[Boltzmann equation in PET-MAD, on a structure that the potential relaxed and DFT didn't] BiLa2Sb in P4/mmm, temperature: 300: MLIP-BTE ⟨κ_lat⟩ at room temperature = 7.22 W/mK, largest principal value of the lattice thermal conductivity tensor at room temperature (machine learning interatomic potential, phonon BTE) = 7.61 W/mK, smallest principal value of the MLIP-based BTE lattice thermal conductivity tensor at room temperature = 6.46 W/mK, lattice thermal conductivity anisotropy ratio κ_max/κ_min at room temperature (BTE, machine-learned potential) = 1.18, direction-averaged LTC in the isotopically pure limit at room temperature (MLP-based phonon BTE) = 7.23 W/mK, phonon ⟨Γ/ω⟩ at room temperature (MLIP, BTE) = 1.04 %
[Boltzmann equation in PET-OMat, on a structure that the potential relaxed and DFT didn't] Cr2F5 in C2/c, temperature: 300 (remark: without scattering by spins): MLIP-BTE ⟨κ_lat⟩ at room temperature = 3.16 W/mK, largest principal value of the lattice thermal conductivity tensor at room temperature (machine learning interatomic potential, phonon BTE) = 4.18 W/mK, smallest principal value of the MLIP-based BTE lattice thermal conductivity tensor at room temperature = 1.83 W/mK, lattice thermal conductivity anisotropy ratio κ_max/κ_min at room temperature (BTE, machine-learned potential) = 2.28, direction-averaged LTC in the isotopically pure limit at room temperature (MLP-based phonon BTE) = 3.17 W/mK, κL along a at room temperature (MLIP, BTE) = 1.86 W/mK
[Boltzmann equation in PET-MAD, on a structure that the potential relaxed and DFT didn't] AlMgLiF6 in P312, temperature: 300: MLIP-BTE ⟨κ_lat⟩ at room temperature = 8.16 W/mK, largest principal value of the lattice thermal conductivity tensor at room temperature (machine learning interatomic potential, phonon BTE) = 8.40 W/mK, smallest principal value of the MLIP-based BTE lattice thermal conductivity tensor at room temperature = 8.04 W/mK, lattice thermal conductivity anisotropy ratio κ_max/κ_min at room temperature (BTE, machine-learned potential) = 1.04, direction-averaged LTC in the isotopically pure limit at room temperature (MLP-based phonon BTE) = 8.21 W/mK, phonon ⟨Γ/ω⟩ at room temperature (MLIP, BTE) = 1.70 %
[Boltzmann equation in PET-OMat, on a structure that the potential relaxed and DFT didn't] PbIn3Ni4TiZr2HfLi3 in Cm, temperature: 300: MLIP-BTE ⟨κ_lat⟩ at room temperature = 3.87 W/mK, largest principal value of the lattice thermal conductivity tensor at room temperature (machine learning interatomic potential, phonon BTE) = 4.03 W/mK, smallest principal value of the MLIP-based BTE lattice thermal conductivity tensor at room temperature = 3.75 W/mK, lattice thermal conductivity anisotropy ratio κ_max/κ_min at room temperature (BTE, machine-learned potential) = 1.07, direction-averaged LTC in the isotopically pure limit at room temperature (MLP-based phonon BTE) = 3.95 W/mK, phonon ⟨Γ/ω⟩ at room temperature (MLIP, BTE) = 0.78 %
[Boltzmann equation in PET-OMat, on a structure that the potential relaxed and DFT didn't] Hf7CeO16 in P1, temperature: 300: MLIP-BTE ⟨κ_lat⟩ at room temperature = 4.34 W/mK, largest principal value of the lattice thermal conductivity tensor at room temperature (machine learning interatomic potential, phonon BTE) = 4.73 W/mK, smallest principal value of the MLIP-based BTE lattice thermal conductivity tensor at room temperature = 4.10 W/mK, lattice thermal conductivity anisotropy ratio κ_max/κ_min at room temperature (BTE, machine-learned potential) = 1.15, direction-averaged LTC in the isotopically pure limit at room temperature (MLP-based phonon BTE) = 4.35 W/mK, phonon ⟨Γ/ω⟩ at room temperature (MLIP, BTE) = 2.47 %
[Boltzmann equation in PET-MAD, on a structure that the potential relaxed and DFT didn't] CdSiSb2 in I-42d, temperature: 300: MLIP-BTE ⟨κ_lat⟩ at room temperature = 7.87 W/mK, largest principal value of the lattice thermal conductivity tensor at room temperature (machine learning interatomic potential, phonon BTE) = 8.03 W/mK, smallest principal value of the MLIP-based BTE lattice thermal conductivity tensor at room temperature = 7.55 W/mK, lattice thermal conductivity anisotropy ratio κ_max/κ_min at room temperature (BTE, machine-learned potential) = 1.06, direction-averaged LTC in the isotopically pure limit at room temperature (MLP-based phonon BTE) = 8.02 W/mK, phonon ⟨Γ/ω⟩ at room temperature (MLIP, BTE) = 0.73 %
[Boltzmann equation in PET-MAD, on a structure that the potential relaxed and DFT didn't] SnZnP2 in I-42d, temperature: 300, grain: 20: MLIP-BTE ⟨κ_lat⟩ at room temperature = 35.02 W/mK, largest principal value of the lattice thermal conductivity tensor at room temperature (machine learning interatomic potential, phonon BTE) = 35.09 W/mK, smallest principal value of the MLIP-based BTE lattice thermal conductivity tensor at room temperature = 34.88 W/mK, lattice thermal conductivity anisotropy ratio κ_max/κ_min at room temperature (BTE, machine-learned potential) = 1.01, direction-averaged LTC in the isotopically pure limit at room temperature (MLP-based phonon BTE) = 40.16 W/mK, phonon ⟨Γ/ω⟩ at room temperature (MLIP, BTE) = 0.43 %; vs measured: thermal conductivity = 4.2 W/(m K) (polycrystal, 300 K, flash thermal diffusivity)
[Boltzmann equation in PET-MAD, on a structure that the potential relaxed and DFT didn't] Cu2AgNaO4 in C2/m, temperature: 300: MLIP-BTE ⟨κ_lat⟩ at room temperature = 10.40 W/mK, largest principal value of the lattice thermal conductivity tensor at room temperature (machine learning interatomic potential, phonon BTE) = 25.81 W/mK, smallest principal value of the MLIP-based BTE lattice thermal conductivity tensor at room temperature = 2.53 W/mK, lattice thermal conductivity anisotropy ratio κ_max/κ_min at room temperature (BTE, machine-learned potential) = 10.19, direction-averaged LTC in the isotopically pure limit at room temperature (MLP-based phonon BTE) = 10.48 W/mK, phonon ⟨Γ/ω⟩ at room temperature (MLIP, BTE) = 2.20 %
[Boltzmann equation in PET-MAD, on a structure that the potential relaxed and DFT didn't] MgZnO2 in P-4m2, temperature: 300: MLIP-BTE ⟨κ_lat⟩ at room temperature = 39.74 W/mK, largest principal value of the lattice thermal conductivity tensor at room temperature (machine learning interatomic potential, phonon BTE) = 43.81 W/mK, smallest principal value of the MLIP-based BTE lattice thermal conductivity tensor at room temperature = 31.61 W/mK, lattice thermal conductivity anisotropy ratio κ_max/κ_min at room temperature (BTE, machine-learned potential) = 1.39, direction-averaged LTC in the isotopically pure limit at room temperature (MLP-based phonon BTE) = 43.27 W/mK, phonon ⟨Γ/ω⟩ at room temperature (MLIP, BTE) = 0.85 %
[Boltzmann equation in PET-MAD, on a structure that the potential relaxed and DFT didn't] Cu6BaO4 in P4122, temperature: 300: MLIP-BTE ⟨κ_lat⟩ at room temperature = 0.77 W/mK, largest principal value of the lattice thermal conductivity tensor at room temperature (machine learning interatomic potential, phonon BTE) = 0.90 W/mK, smallest principal value of the MLIP-based BTE lattice thermal conductivity tensor at room temperature = 0.70 W/mK, lattice thermal conductivity anisotropy ratio κ_max/κ_min at room temperature (BTE, machine-learned potential) = 1.28, direction-averaged LTC in the isotopically pure limit at room temperature (MLP-based phonon BTE) = 0.77 W/mK, phonon ⟨Γ/ω⟩ at room temperature (MLIP, BTE) = 3.73 %
[Boltzmann equation in PET-MAD, on a structure that the potential relaxed and DFT didn't] GaNaCs2OS2 in P21/c, temperature: 300: MLIP-BTE ⟨κ_lat⟩ at room temperature = 0.44 W/mK, largest principal value of the lattice thermal conductivity tensor at room temperature (machine learning interatomic potential, phonon BTE) = 0.55 W/mK, smallest principal value of the MLIP-based BTE lattice thermal conductivity tensor at room temperature = 0.31 W/mK, lattice thermal conductivity anisotropy ratio κ_max/κ_min at room temperature (BTE, machine-learned potential) = 1.79, direction-averaged LTC in the isotopically pure limit at room temperature (MLP-based phonon BTE) = 0.44 W/mK, phonon ⟨Γ/ω⟩ at room temperature (MLIP, BTE) = 5.57 %
[Boltzmann equation in PET-OMat, on a structure that the potential relaxed and DFT didn't] Fe4As2O9 in Pbam, temperature: 300: MLIP-BTE ⟨κ_lat⟩ at room temperature = 4.91 W/mK, smallest principal value of the MLIP-based BTE lattice thermal conductivity tensor at room temperature = 3.93 W/mK, direction-averaged LTC in the isotopically pure limit at room temperature (MLP-based phonon BTE) = 4.91 W/mK, phonon ⟨Γ/ω⟩ at room temperature (MLIP, BTE) = 2.10 %, off-diagonal share of the lattice thermal conductivity at room temperature in an MLIP-based BTE calculation = 11.00 %, four-phonon scattering rate normalized to the total rate for heat-carrying phonons at room temperature (BTE with MLP force constants) = 6.0 %
[Boltzmann equation in PET-MAD, on a structure that the potential relaxed and DFT didn't] GaSe in R-3, temperature: 300: MLIP-BTE ⟨κ_lat⟩ at room temperature = 7.80 W/mK, largest principal value of the lattice thermal conductivity tensor at room temperature (machine learning interatomic potential, phonon BTE) = 12.48 W/mK, smallest principal value of the MLIP-based BTE lattice thermal conductivity tensor at room temperature = 5.45 W/mK, lattice thermal conductivity anisotropy ratio κ_max/κ_min at room temperature (BTE, machine-learned potential) = 2.29, direction-averaged LTC in the isotopically pure limit at room temperature (MLP-based phonon BTE) = 7.97 W/mK, phonon ⟨Γ/ω⟩ at room temperature (MLIP, BTE) = 0.84 %; vs measured: GaSe (phase not stated): thermal conductivity = 9 W/(m K) (in the basal plane)
[Boltzmann equation in PET-MAD, on a structure that the potential relaxed and DFT didn't] Hf2InNa2N4H in R-3m, temperature: 300: MLIP-BTE ⟨κ_lat⟩ at room temperature = 9.65 W/mK, largest principal value of the lattice thermal conductivity tensor at room temperature (machine learning interatomic potential, phonon BTE) = 13.44 W/mK, smallest principal value of the MLIP-based BTE lattice thermal conductivity tensor at room temperature = 2.08 W/mK, lattice thermal conductivity anisotropy ratio κ_max/κ_min at room temperature (BTE, machine-learned potential) = 6.48, direction-averaged LTC in the isotopically pure limit at room temperature (MLP-based phonon BTE) = 9.70 W/mK, phonon ⟨Γ/ω⟩ at room temperature (MLIP, BTE) = 2.15 %
[Boltzmann equation in PET-MAD, on a structure that the potential relaxed and DFT didn't] Pd10TlNa3Se12 in Amm2, temperature: 300: MLIP-BTE ⟨κ_lat⟩ at room temperature = 0.79 W/mK, largest principal value of the lattice thermal conductivity tensor at room temperature (machine learning interatomic potential, phonon BTE) = 0.85 W/mK, smallest principal value of the MLIP-based BTE lattice thermal conductivity tensor at room temperature = 0.74 W/mK, lattice thermal conductivity anisotropy ratio κ_max/κ_min at room temperature (BTE, machine-learned potential) = 1.15, direction-averaged LTC in the isotopically pure limit at room temperature (MLP-based phonon BTE) = 0.80 W/mK, phonon ⟨Γ/ω⟩ at room temperature (MLIP, BTE) = 4.16 %
[Boltzmann equation in PET-MAD, on a structure that the potential relaxed and DFT didn't] BeCaF4 in I41/a, temperature: 300: MLIP-BTE ⟨κ_lat⟩ at room temperature = 5.15 W/mK, largest principal value of the lattice thermal conductivity tensor at room temperature (machine learning interatomic potential, phonon BTE) = 5.86 W/mK, smallest principal value of the MLIP-based BTE lattice thermal conductivity tensor at room temperature = 3.72 W/mK, lattice thermal conductivity anisotropy ratio κ_max/κ_min at room temperature (BTE, machine-learned potential) = 1.58, direction-averaged LTC in the isotopically pure limit at room temperature (MLP-based phonon BTE) = 5.16 W/mK, phonon ⟨Γ/ω⟩ at room temperature (MLIP, BTE) = 2.14 %